First-principles data

At the PBEsol level, Au2InPd [No. 123] (-3% (001) biaxial strain) shows a density of states within about 0.2 eV of the Fermi level of 0.415 states/eV per atom, a mean Fermi velocity of 7.206 10⁵ m/s, an energy relative to the unstrained cell of 7.173 meV/atom and a mean in-plane stress, positive in tension of -2.860 GPa.

At the PBEsol level, AsCCsY2 [No. 99] (remark: doubtful) shows a mean electron effective mass of 0.58 electron masses.

At the PBE level, Ba2LaTaO6 [R-3] shows a formation energy of -3.10 eV per atom.

In the lab, CuInO2 (R-3m) shows a volume of 13.60 Å³/atom (diffraction). According to PBEsol+D3, 2H-copper indium oxide has a volume of 13.5 Å³ per atom.

At the GFN1-xTB (tight binding) level, GeCSi6 [R3] (-1% biaxial strain in the (0001) plane) shows a density of states within about 0.2 eV of the Fermi level of 0.223 states/eV per atom, an energy relative to the unstrained cell of 1.466 meV/atom and a mean in-plane stress, positive in tension of -1.343 GPa.

At the PBEsol level, Ca2SiO4 [P21/c] (-3% uniaxial strain along [100]) shows a mean electron effective mass of 0.47 electron masses.

According to HSE06@PBE, nitratine (sodium nitrate) [No. 167] has a theoretical smallest direct gap of 5.640 eV.

At the PET-MAD-S 1.6 (machine-learned potential) level, MoVZn6 [No. 123] (+0.8% (100) biaxial strain) shows an energy relative to the unstrained cell of 1.081 meV/atom and a mean in-plane stress, positive in tension of 1.567 GPa.